Calculated properties

[GGA-PBEsol] USbTe (I4/mmm): net spin moment = 0.8 μ_B/atom; vs measured: USbTe (P4/nmm): saturation moment per atom = 0.6433 μB (2 K, vibrating-sample magnetometry)
[rigid-ion Morse (force field)] monoclinic SnGe3O8 (C2/m), uniaxial strain ∥ [100]: -2%: volume = 10 A^3/atom
[r²SCAN+rVV10] trigonal Sn3S3Se2Te (P3m1) (remark: doubtful: it includes the strain energy of another functional's geometry): ΔEf = -0.4 eV atom⁻¹
[r²SCAN] rhombohedral KBiSSe (R3m), R3m atomic arrangement with 33% mixed pairs: volume = 29 A^3/atom
[HSE] hexagonal LiAgC2 (P-6m2), biaxially strained by -3% in the (0001) plane: out-of-plane strain normal to (0001) = 0.036 %
[DD-RSH-CAM] cubic Kr (Fm-3m): calculated bandgap energy = 12.6 eV; vs measured: Kr (solid, Fm-3m): band gap = 11.61 eV
[GGA-PBEsol] orthorhombic ScZr2Ag3Al3 (Amm2): volume = 18 A^3/atom
[GGA-PBEsol] Li2TaNbO6 (Imm2): volume = 12 A^3/atom
[HSE] SrYNaSe3 (Cmcm) (remark: doubtful: it includes the strain energy of another functional's geometry): ΔEf = -1.8 eV atom⁻¹
[PET-OMat-S (machine-learned potential)] monoclinic Zn2Cd4Se3Te3 (Cm): arithmetic mean of the Voigt and Reuss shear moduli = 17.20 GPa, polycrystalline Young's modulus (Hill) = 45.34 GPa, Poisson's ratio (Voigt–Reuss–Hill average) = 0.318, vL (polycrystal) = 3.456 km s⁻¹, polycrystalline transverse sound velocity = 1.785 km s⁻¹, Debye temperature (elastic) = 189.9 K
[GGA-PBEsol] trigonal Rb2MoF6 (P-3m1): volume = 16 A^3/atom
[r²SCAN] RuMnPt3Ni (P4mm), at 2 GPa (remark: doubtful): calculated bandgap energy = 0.0 eV
[LDA] hexagonal UPtSn (P-62m), uniaxial strain ∥ [1-100]: +0.5%: density of states within about 0.2 eV of the Fermi energy = 2.603 states/eV per atom, degree of spin polarisation around EF = 71.73 %, largest local magnetic moment (spin contribution) = 2.162 μB
[GW (G₀W₀@HSE06)] orthorhombic ScGa2Al4P7 (Imm2): calculated bandgap energy = 2.1 eV
[HSE] trigonal SrMnWO6 (P312): net spin moment = 0.3 μ_B/atom
[CHGNet 0.3.0 (machine-learned potential)] monoclinic TaAlSi (P2_1/m), biaxially strained by +0.75% in the (010) plane: E_strain = 0.526 meV/atom, half-trace of the in-plane stress tensor (compression negative) = 0.752 GPa
[PET-OMat-S (machine-learned potential)] Ge (P43212): volume = 22 A^3/atom; vs measured: volume = 20.45 Å³/atom (diffraction)
[r²SCAN] tetragonal WMoCo2 (P4/mmm): second-order elastic constant C13 = 185.6 GPa, second-order elastic constant C33 = 471.3 GPa, second-order elastic constant C44 = 171.5 GPa, Poisson's ratio (Voigt–Reuss–Hill average) = 0.300, vL (polycrystal) = 6.019 km s⁻¹, polycrystalline transverse sound velocity = 3.216 km s⁻¹
[GGA-PBEsol] cubic Cs2ThI6 (Fm-3m) (remark: without LO-TO splitting): highest-frequency Γ mode without LO–TO splitting = 151 cm⁻¹
[HSE] tetragonal Hf5Bi4 (I4/m), (001) biaxial strain, ε∥ = +1.6%, ε⊥ = 0: density of states within about 0.2 eV of the Fermi energy = 0.672 states/eV per atom, E_strain = 5.659 meV/atom, half-trace of the in-plane stress tensor (compression negative) = 2.135 GPa
[v2-sregTM] rhombohedral PdPt3Se8 (R-3), biaxially strained by +2.4% in the (0001) plane: density of states within about 0.4 eV of the Fermi energy = 0.656 states/eV per atom
[r²SCAN+rVV10] HfWSe4 (P2/m), +0.75% biaxial strain in the (001) plane: unit-cell edge length a = 6.174 Å, lattice constant b = 3.555 Å, lattice parameter c = 6.203 Å, mass density = 8.273 g/cm^3, average nearest-neighbour interatomic distance = 2.584 Å, shortest Hf–X distance (X in the first shell) = 2.642 Å
[r²SCAN] trigonal NiSn4 (P3_121), cell parameters taken from IrSn4: K0 = 60 GPa
[r²SCAN+D3(BJ)] C6H10Br2N2Pt (P21/c): electron effective mass = 4.11 m_e
[rVV10] triclinic C6F8O4 (P-1), uniaxial strain ∥ [100]: -1.5%: volume = 12 A^3/atom
[SevenNet-0 (machine-learned potential)] tetragonal BaCu2FeS4 (I-42m): ΔEf = -0.7 eV atom⁻¹
[GGA-PBEsol] HfSi3C4 (Amm2), Imm2 order with 42% unlike pairs: median energy of optical transitions = 5.207 eV, energy difference ΔE with respect to the Amm2 ordered configuration = -0.001 meV/atom
[r²SCAN] HfTe (I41md): unit-cell edge length a = 3.784 Å, lattice parameter c = 13.08 Å, mass density = 10.86 g/cm^3, average nearest-neighbour interatomic distance = 2.887 Å
[MACE-MPA-0 (machine-learned potential)] Cu2PbS2Te (Imm2) (remark: doubtful: it relaxed to a cell whose proportions differ from the given one's by over 8%): arithmetic mean of the Voigt and Reuss shear moduli = 8.01 GPa, polycrystalline Young's modulus (Hill) = 22.78 GPa, Poisson's ratio (Voigt–Reuss–Hill average) = 0.422, vL (polycrystal) = 3.141 km s⁻¹, polycrystalline transverse sound velocity = 1.153 km s⁻¹, Debye temperature (elastic) = 134.8 K
[r²SCAN+rVV10] Al4GaN4As (I-4m2), +3% uniaxial strain along [001]: volume = 13 A^3/atom
[evGW0@r²SCAN] trigonal Ca3ZnTaNbO9 (P3m1): calculated bandgap energy = 5.4 eV
[PET-OMat-S (machine-learned potential)] orthorhombic Ir3Pd (Pmmn) (remark: without LO-TO splitting): highest-frequency Γ mode without LO–TO splitting = 208 cm⁻¹